Computed values

rhombohedral antimony (R3̄m), uniaxial [11̄00] strain of -2.25% | SevenNet-l3i5 (machine-learned potential) | strain energy: 1.956 meV atom⁻¹ | tension-positive uniaxial stress: -0.839 GPa
Bi₄Ba₈OH₂ (I4/mmm) | BLYP (remark: doubtful: it includes the strain energy of another functional's geometry) | ΔE_f: -1.09 eV atom⁻¹
Mn4N (Pm-3m), -2.4% biaxial strain in the (111) plane | PET-OMat-S (machine-learned potential) | strain energy: 16.69 meV atom⁻¹ | average in-plane normal stress (+ tensile, − compressive): -11.29 GPa
LaMnZn2 (P4/mmm), -1% uniaxial strain along [100] | DFT-PBEsol | density of electronic states g(E) within roughly 0.2 eV on either side of the Fermi level: 0.774 states/eV per atom | spin polarisation near the Fermi level: -9.72 % | largest single-site spin moment (m_max): 3.323 Bohr magnetons | strain energy: 0.160 meV atom⁻¹ | tension-positive uniaxial stress: -0.289 GPa
orthorhombic tridymite (silicon dioxide) (C222₁) | rigid-ion Morse (force field) | atomic volume: 15.2 Å^3/atom; vs lab value: volume = 15.08 Å³/atom (diffraction)
Pd₆GeSi₂ (P6̄2m), +2% biaxial strain parallel to (0001) | DFT-r2SCAN | atomic volume: 14.5 Å^3/atom
ordered Sn₀.₇₅Si₀.₂₅O₂ (C2/m) | DFT-HSE06 | theoretical direct band gap: 2.820 eV
lonsdaleite-type tin | DFT-PBEsol | atomic volume: 34.8 Å^3/atom; vs lab value: Sn (I41/amd): volume = 27.06 Å³/atom (298 K, diffraction)
ZrSe3, sheet, -0.8% biaxial strain in its plane | DFT-r2SCAN | theoretical direct band gap: 0.746 eV
Y₃Si₆N₁₁ (P4bm), under an applied pressure of 12 GPa | GFN1-xTB (tight binding) | atomic volume: 11.1 Å^3/atom
CoCrAs₂ (Pmc2₁) | DFT-PBE | density of electronic states g(E) within roughly 0.2 eV on either side of the Fermi level: 0.653 states/eV per atom | spin polarisation near the Fermi level: -9.93 % | largest single-site spin moment (m_max): 1.594 Bohr magnetons
AlCoAg₂ (P3m1), under an applied pressure of 2.5 GPa | DFT-r2SCAN | density of electronic states g(E) within roughly 0.2 eV on either side of the Fermi level: 0.354 states/eV per atom | spin polarisation near the Fermi level: -12.28 % | largest single-site spin moment (m_max): 1.627 Bohr magnetons
Al₃YN₄ (P4̄3m) | WC | orientationally averaged effective hole mass (harmonic average): 1.423 m₀
Cs₆OCl₄ (R3̄c), -2% biaxial strain parallel to (0001) | DFT-PBE | atomic volume: 39.8 Å^3/atom; vs lab value: unstrained Cs6OCl4 (R-3c): volume = 38.18 Å³/atom (diffraction)
ordered Ge₀.₂Si₀.₈ (Cm), -1% biaxial strain parallel to (100) | GFN1-xTB (tight binding) | atomic volume: 22.2 Å^3/atom
NiFeBi₂O₆ (R3), uniaxially strained by +2.25% along [0001], zero transverse strain | SevenNet-l3i5 (machine-learned potential) | strain energy: 1.291 meV atom⁻¹ | tension-positive uniaxial stress: 1.520 GPa
ordered Cd₀.₈Hg₀.₂Te (I4̄), -1% biaxial strain parallel to (001) | Stillinger-Weber (force field) | strain energy: 1.269 meV atom⁻¹ | average in-plane normal stress (+ tensile, − compressive): -0.609 GPa
ZnHgCdSe₃ (C222₁) | DFT-r2SCAN (remark: doubtful: it includes the strain energy of another functional's geometry) | configurational energy (Imm2 ordering taken as zero): -0.227 meV atom⁻¹
IrCoGeSi (Pmm2) | DFT-PBE (remark: doubtful) | spin polarisation near the Fermi level: -26.56 %
Cs3BrI2 (P4/mmm), +0.5% biaxial strain in the (001) plane | DFT (LDA) (remark: without LO-TO splitting) | maximum zone-center phonon frequency (no LO-TO splitting): 97 cm⁻¹
MgPdZn2 (Fm-3m) | DFT-PBE | atomic volume: 15.3 Å^3/atom
boron nitride, two-dimensional crystal | PW91 | lowest q = 0 optical phonon frequency ν_opt (minus sign if imaginary): 809.3 cm⁻¹
Sn₃TiBa₄O₁₂ (Im3̄m) | SevenNet-0 (machine-learned potential) | atomic volume: 14.3 Å^3/atom
AgAsSe₂ (P3m1) | SevenNet-l3i5 (machine-learned potential) | ΔE_f: -0.05 eV atom⁻¹; vs lab value: AgAsSe2 (phase not stated): formation enthalpy = -54.4 kJ/mol (298 K, EMF)
rutile FeF2 (P42/mnm) | DFT-PBEsol (remark: doubtful) | polycrystalline transverse sound velocity: 2.580 km/s | Θ_D (elastic): 379.2 K; vs lab value: Debye temperature = 298 K
ReMoSe₄ (P6̄m2) | DFT (LDA) | density of electronic states g(E) within roughly 0.2 eV on either side of the Fermi level: 0.587 states/eV per atom
CrWB₈ (C2/m), +1.6% biaxial strain parallel to (010) | WC | theoretical energy gap: 0.00 eV
Al₂Ga₂SiO₈ (Cm), +0.75% biaxial strain parallel to (001) | DFT-r2SCAN | conduction-band effective mass: 0.38 m₀
SnSb₂Te₄, two-dimensional crystal, strained +3% along both in-plane axes | HSE06@PBE | theoretical direct band gap: 0.963 eV
MgCo3O4 (Amm2) | PET-OMat-S (machine-learned potential) (remark: not the ground state) | polycrystalline shear modulus in the Voigt-Reuss-Hill approximation: 27.60 GPa | Hill-averaged Young's modulus: 76.61 GPa | Poisson's ratio (Voigt–Reuss–Hill average): 0.388 | longitudinal wave speed c_L in a polycrystal: 5.941 km/s | polycrystalline transverse sound velocity: 2.542 km/s | Θ_D (elastic): 364.8 K
CuNiZr (P6̄2m), uniaxial [11̄00] strain of +1.5% | DFT (LDA) | theoretical energy gap: 0.00 eV
MnTe (I-4m2), at 1.5 GPa | RPBE | magnetic moment: 0.00 μB/atom